Calculated properties

Calculations on monoclinic NiP2 [C2/c] with r2SCAN0 yield a theoretical least direct gap of 2.33 eV. When NiP2 (C2/c) is measured, the optical gap is 0.73 eV (298 K). Calculations on rock-salt YN [Fm-3m] with LDA yield a lattice constant a of 4.820 Å. Experiment gives it a = 4.877 Å (NaCl type, 296 K). Calculations on cubic Si3N4 with r2SCAN+D4 yield a longitudinal speed of sound of 13.1 km/s, a transverse speed of sound of 8.27 km/s and a Debye temperature of 1330 K. In experiments on it, the longitudinal speed of sound is 12.55 km/s (cubic spinel (gamma), ceramic, Brillouin scattering) and the transverse speed of sound is 7.84 km/s (cubic spinel (gamma), ceramic, Brillouin scattering). In experiments on Si3N4 (phase not stated), the Debye temperature is 1248 K. Calculations on monoclinic CdNa2Ge2S6 [Cc, monoclinic] with HSE06 yield a theoretical least direct gap of 3.43 eV. With AM05, we obtain for kesterite-type ZnCu2GeS4 a theoretical least direct gap of 0.69 eV. Experiment gives it a band gap of 1.85 eV (kesterite, direct). Calculations on tetragonal Bi2O2Se [I4/mmm, tetragonal] (on the r2SCAN structure) with HSE06 yield a theoretical least direct gap of 2.13 eV. Calculations on rhombohedral RbBO2 [R-3c, rhombohedral] with r2SCAN yield a cohesive energy of 5.60 eV per atom. Calculations on tetragonal Fe3P [I-4, tetragonal] with revPBE+D3 yield a net moment of 1.34 μB per atom. Experimentally, Fe3P (I-4) has a saturation moment per atom of 1.381 μB (magnetization extrapolated to infinite field and 0 K). With vdW-DF3-opt2, we obtain for cubic perovskite MnKF3 [Pm-3m, cubic] an isotropic shear modulus of 29.3 GPa, an isotropic Young's modulus of 76.9 GPa, an isotropic Poisson's ratio of 0.313, an elastic constant C11 of 120 GPa, an elastic constant C12 of 42.8 GPa and an elastic constant C13 of 42.8 GPa. As measured, it has a shear modulus of 30.96 GPa (cubic perovskite, 298 K, Hill average of single-crystal elastic constants, ultrasonic pulse), a Poisson's ratio of 0.294 (perovskite, single crystal, 298 K, Hill average of single-crystal constants, ultrasonic pulse), a C11 of 115.3 GPa (perovskite, 293 K, sound velocity) and a C12 of 40.5 GPa (cubic, single crystal, Brillouin scattering). Calculations on chalcopyrite CdSiAs2 [I-42d] with LDA yield a volume of 23.0 Å³ per atom. With vdW-DF3-opt2, we obtain for orthorhombic ZnSiN2 a volume of 10.4 Å³ per atom. With RPBE, we obtain for tetragonal NiMn [P4/mmm, tetragonal] a lattice constant a of 2.603 Å and a lattice constant c of 3.596 Å. In experiments on it, a = 2.61, c = 3.49 Å (diffraction). Calculations on bixbyite Y2O3 with RPBE yield a volume of 15.5 Å³ per atom. Experiment gives Y2O3 (Ia-3) a volume of 14.89 Å³/atom (diffraction). Calculations on D03 AlFe3 with r2SCAN+D3 yield a volume of 11.9 Å³ per atom. With PBE, we obtain for cubic Al2Yb [Fd-3m, cubic] an energy of formation of -0.42 eV per atom. With LAK, we obtain for beta-PbO2 [P4_2/mnm, tetragonal] a lattice constant a of 5.038 Å and a lattice constant c of 3.451 Å. Experimentally, it has a = 4.93, c = 3.37 Å (rutile). With G₀W₀@r2SCAN, we obtain for rhombohedral GaF3 (on the r2SCAN structure) a theoretical band gap of 10.19 eV. Experimentally, GaF3 (R-3c) has a band gap of 9.6 eV (rhombohedral). With HSEsol, we obtain for m-NbLaO4 a theoretical band gap of 5.18 eV. As measured, it has a band gap of 4.35 eV (monoclinic fergusonite, powder, UV-vis diffuse reflectance). Calculations on Rh [Fm-3m] with r2SCAN yield a longitudinal speed of sound of 6.32 km/s and a Debye temperature of 496 K. As measured, it has a longitudinal speed of sound of 6190 m/s (fcc, 293 K) and a Debye temperature of 480 K (0 K). Calculations on cubic MgO [Fm-3m, cubic] with r2SCAN yield a TO phonon at Γ of 399 cm⁻¹. Experimentally, it has a zone-centre TO phonon of 398 cm⁻¹ (rock-salt). With HLE17, we obtain for orthorhombic InGdBa2Te5 [Cmc2_1, orthorhombic] (on the r2SCAN+rVV10 structure) a theoretical band gap of 0.49 eV. Calculations on orthorhombic VMg2BiO6 [Pnma, orthorhombic] with PBEsol yield a volume of 13.2 Å³ per atom. Calculations on tetragonal ZnCa2Si2O7 [P-42_1m, tetragonal] with r2SCANh yield an energy of formation of -3.02 eV per atom. Calculations on B20 CrSi with LDA yield a lattice constant a of 4.514 Å. Experimentally, CrSi (P213) has a = 4.607 Å (cubic T^4_1, powder, XRD). Calculations on AlB2-type TiB2 [P6/mmm] with AM05 yield a volume of 8.3 Å³ per atom. In experiments on TiB2 (P6/mmm), the volume is 8.59 Å³/atom (diffraction). Calculations on orthorhombic Th2Se5 [Pbcn, orthorhombic] with PBE yield a lattice constant a of 8.018 Å, a lattice constant b of 10.779 Å and a lattice constant c of 8.020 Å. As measured, it has a = 7.922, b = 10.716, c = 7.938 Å (diffraction, on the paper's own axes). With HSE06+D3, we obtain for pyrite-type MnTe2 (remark: D3 may have made this false; in its own antiferromagnetic order) a net moment of 0.00 μB per atom. Calculations on half-Heusler CoZrSb [F-43m, cubic] with PBE+D3 yield a volume of 18.3 Å³ per atom. With r2SCAN, we obtain for Y2Mo4O15 [P21/c] a lattice constant a of 6.818 Å, a lattice constant b of 9.605 Å, a lattice constant c of 10.587 Å and a cell angle β of 105.27 degrees. In the lab, it shows a = 6.811, b = 9.583, c = 10.512 Å (monoclinic, single crystal, 293 K, single-crystal X-ray diffraction, on the paper's own axes). Calculations on cubic Nd3Te4 [I-43d, cubic] with SCAN yield a lattice constant a of 9.524 Å. Measurements on it find a = 9.43 Å (diffraction). Calculations on ZrSi2 [Cmcm] with r2SCAN+rVV10 yield a bulk modulus of 133 GPa. With rev-vdW-DF2, we obtain for tetragonal La3Si2 [P4/mbm, tetragonal] a lattice constant a of 7.883 Å and a lattice constant c of 4.406 Å. In experiments on La3Si2 (P4/mbm), a = 7.87, c = 4.5 Å.